Simulation summary

## delta-gallium selenide
rev-vdW-DF2 results
hole mass (harmonic mean over directions): 0.193 m_e
experimental value: GaSe (P63mc): hole mass 2.16 m_e (film, 1 layer, in the basal plane, room-temperature ARPES)

## Ca2AuP (R3m)
r²SCAN+D4 results
hole mass (harmonic mean over directions): 1.140 m_e

## rhombohedral AgCa2LiCl6 (#146), external pressure of 0.5 GPa
PBEsol results
remark: doubtful
hole mass (harmonic mean over directions): 3.456 m_e

## monoclinic Sc4S2TeSeCl4 (#8)
rev-vdW-DF2 results
hole mass (harmonic mean over directions): 0.619 m_e

## trigonal ZnHg3Mg2S6 (#156), external pressure of 0.5 GPa
EV93 results
hole mass (harmonic mean over directions): 0.473 m_e

## triclinic C2H8ClNOGe (#2), external pressure of 1.5 GPa
rev-vdW-DF2 results
hole mass (harmonic mean over directions): 3.118 m_e

## SrCu2O2 (I41/amd), +1% biaxial strain in the (100) plane
HLE16 results
hole mass (harmonic mean over directions): 1.422 m_e

## rhombohedral Sn5Al6 (#167)
LMBJ results
remark: doubtful: the gap is so narrow that the bands may be inverted
hole mass (harmonic mean over directions): 0.104 m_e